DFT results

Ag$_2$GaTe$_4$V (I$\bar{4}$, #82), under uniaxial strain of +3% in the [001] direction by PBE0 => largest spin moment on one atom 2.011 μB
Ca$_2$O$_6$TiV (P4/mmm, #123) by SCAN => net magnetic moment 0.10 μB per atom
CoNiRuSi$_6$ (P3m1, #156), biaxially strained by +1.5% in the (10$\bar{1}$0) plane by PET-OMat-S (machine-learned potential) => energy relative to the unstrained cell 3.191 meV/atom, mean in-plane stress, positive in tension 2.475 GPa
PtS$_4$Sn, 2D sheet, under an in-plane biaxial strain of +1% by hybrid DFT (HSE06) => theoretical smallest direct gap 2.635 eV
elemental selenium (Se) (P3$_1$21, #152), biaxially strained by +3% in the (0001) plane by PBE+D3(BJ) => lattice constant a 4.188 Å, lattice constant c 5.053 Å, density 5.126 g/cm³, mean distance to the nearest neighbour 2.427 Å, shortest distance from Se to its first shell of neighbours 2.427 Å, longest distance from Se to its first shell of neighbours 2.427 Å [experiment: unstrained Se (hexagonal chains, P3121): density = 4.81 g/cm³ (298 K); unstrained Se (trigonal A8, P3121): a = 4.364, c = 4.959 Å (298 K)]
Fe$_5$MnNi$_6$ (P4/mmm, #123), biaxially strained by -1% in the (001) plane by DFT-PBE => density of states within about 0.4 eV of the Fermi level 0.852 states/eV per atom, spin polarisation near the Fermi level -8.39 %, largest spin moment on one atom 2.595 μB
sodium metaniobate (NaNbO$_3$) (R3m, #160), biaxially strained by -0.75% in the (0001) plane by DFT (r2SCAN) => volume 12.4 Å³ per atom [experiment: unstrained NaNbO3 (Pbcm): volume = 11.88 Å³/atom (diffraction)]
Al$_2$BInN$_4$ (P3m1, #156) by TPSS => volume 10.7 Å³ per atom
BiCo$_2$CuO$_4$ (C2/m, #12), under an applied pressure of 15 GPa by DFT (r2SCAN) (remark: doubtful) => density of states within about 0.2 eV of the Fermi level 0.228 states/eV per atom
macedonite (lead(II) titanate), biaxially strained by -1.2% in the (001) plane by DFT-PBEsol => static dielectric constant 47.8 [experiment: unstrained PbTiO3 (perovskite, P4mm): static permittivity = 200 (approximate value)]
Zr5Al2C3 (R-3m), +1.5% uniaxial strain along [11-20] by PET-OMAD-S (machine-learned potential) => volume 16.3 Å³ per atom
AuCdSn2 (P-3m1) by vdW-DF-cx => theoretical band gap 0.00 eV
La2AgCuSi2 (P-6m2), +0.8% uniaxial strain along [0001] by PET-OMat-S (machine-learned potential) => volume 22.8 Å³ per atom
ZrV3O8 (C2/m), -2% uniaxial strain along [010] by DFT-PBEsol => lattice constant a 9.209 Å, lattice constant b 5.797 Å, lattice constant c 4.652 Å, density 4.975 g/cm³, mean distance to the nearest neighbour 1.915 Å, shortest distance from Zr to its first shell of neighbours 2.062 Å
TiV3O8 (P2/m) by AM05 => theoretical band gap 0.00 eV
GePtSiV (Pm, #6), biaxially strained by +3% in the (001) plane by rev-vdW-DF2 => volume 15.9 Å³ per atom